Computed values

Formula & Space group & System & experimental value & Functional & Remark & Result \\
\hline
Si$_2$CGe & Pmn2$_1$ & - & - & PBE+D3(BJ) & - & DOS within ~0.4 eV of E$_F$ 0.137 states/eV per atom \\
BiSb$_3$Se$_2$Te$_4$ & Cm & - & - & DFT-LDA & doubtful: it includes the strain energy of another functional's geometry & formation enthalpy -0.2 eV per atom \\
Bi$_8$O$_8$TeSe$_3$ & C2/m & - & - & r2SCAN+D4 & - & calculated band gap 0.6 eV \\
cubic La$_2$O$_3$ & Ia-3 & neutral missing O atom ($\mathrm{v_{O}}$), 40-atom cell & - & r2SCAN meta-GGA & - & average outward relaxation of the first-neighbor shell around the defect 0.110 Å; largest displacement magnitude among host-lattice atoms 0.175 Å \\
Sn$_8$Sb$_4$BrCl$_3$ & R-3m & - & - & MACE-MPA-0 (machine-learned potential) & - & bulk modulus K 31 GPa \\
SnSSe & Cm & sheet, 1 layer & - & r2SCAN+D3(BJ) & doubtful & conduction band minimum below the vacuum level 5.2 eV \\
GaIn$_3$Se$_2$S$_2$ & P3m1 & Br on the S site ($\mathrm{Br_{S}}$) (site 2 of 2), 1 in 8 & - & revPBE+D3 & doubtful: the moment doesn't fit the electron count, so bands are partly filled on this k-mesh & M$_{tot}$ per cell 0.556 μ_B; largest single-site spin moment (m$_{max}$) 0.024 μ_B \\
sodium chloride (NaCl) & - & - & volume 22.43 Å³/atom (diffraction) & DFT (PBE) & - & cell volume per atom 23 Å3/atom \\
Al$_2$Ga$_4$Sb$_3$As$_3$ (010) & Cm & 12.5 Å film & - & DFT (PBE) & - & E$_{vac}$ − E$_{VBM}$ 4.6 eV \\
TaVRu$_2$ intermetallic & P4/mmm & (110) face, 6.2 Å film & - & DFT (PBE) & - & DOS within ~0.2 eV of E$_F$ 1.017 states/eV per atom \\
GaAlP2 & P-4m2 & (100) surface, 9.7 Å film & - & DFT (PBE) & - & avg. NN distance r$_{NN}$ 2.359 Å; film thickness (nucleus to nucleus) 8.179 Å; minimum atomic pair distance r$_{min}$ 2.328 Å \\
chalcopyrite GaAgTe$_2$ (110) & - & 6.7 Å film & bulk GaAgTe2 (I-42d): band gap 1.15 eV & HSE06 hybrid DFT & - & calculated band gap 1.5 eV \\
gallium aluminum nitride (GaAl$_3$N$_4$) & P-43m & Si on the N site ($\mathrm{Si_{N}}$), 1 in 16 & Al0.75Ga0.25N (alloy, wurtzite, P63mc): band gap 5.25 eV (film, 300 K, deep-UV photoluminescence) & DFT (PBEsol) & - & calculated largest E$_g$ near the Fermi energy 1.225 eV; calculated HOMO-LUMO gap 0.000 eV \\
AuIn4 & I4/mmm & neutral In vacancy (12-fold site), 25-atom cell, In-rich & - & r2SCAN+SOC & doubtful: it includes the strain energy of another functional's geometry & defect formation energy 0.1 eV \\
titanium niobium nitride (Ti$_5$NbN$_6$) & C2/m & (100) face, 13.5 Å film & - & DFT (PBEsol) & - & DOS within ~0.2 eV of E$_F$ 0.395 states/eV per atom \\
niobium sulfide (NbS$_2$) & R-3m & ultrathin sheet, 3 layers & - & PBE+D3(BJ) & - & cleavage energy 0.5 J/m^2 \\
Al$_4$GeO$_8$ (001) & C2/m & 22.8 Å film & - & HSE06@PBE & - & calculated min. direct gap 3.694 eV \\
VTi$_2$CN$_2$ (11-20) & P3m1 & 7.4 Å film & - & r2SCAN meta-GGA & doubtful: it includes the strain energy of another functional's geometry & E$_{surf}$ 3.0 J/m^2 \\
scandium indium aluminum nitride (Sc$_2$In$_2$AlN$_5$) & R3m & neutral N interstitial ($\mathrm{N_{i}}$), 40-atom cell, from the pure elements & - & PET-OMat-S (machine-learned potential) & - & defect formation energy 3.1 eV \\
In3P2As & I-4m2 & - & - & PET-OMAD-S (machine-learned potential) & - & G$_H$ 29.13 GPa; Young's modulus E in the Hill approximation 75.46 GPa; C$_{11}$ 107.6 GPa; C$_{12}$ 28.46 GPa; C$_{13}$ 48.88 GPa; C$_{33}$ 85.25 GPa \\
GeSi3 & R3m & (11-20) surface, 3.9 Å film, hydrogen-capped & - & HSE06@PBE & - & conduction band minimum below the vacuum level 2.6 eV \\
gallium aluminum nitride (Ga$_3$Al$_2$N$_5$) & Cm & neutral missing N atom ($\mathrm{v_{N}}$) (site 3 of 5), 30-atom cell & - & DFT (PBEsol) & doubtful: the moment doesn't fit the electron count, so bands are partly filled on this k-mesh & M$_{tot}$ per cell 0.850 μ_B; largest single-site spin moment (m$_{max}$) 0.031 μ_B \\
ZnMgGe$_2$O$_6$ & R3 & - & - & DFT (PBE) & - & mean high-frequency relative permittivity 4.047; zero-frequency electronic refractive index (directional average) 2.012; n$_e$ − n$_o$ -0.070 \\
BiSbSe$_3$ & R3m & - & - & PBE+D3(BJ) & - & bulk modulus K 41 GPa \\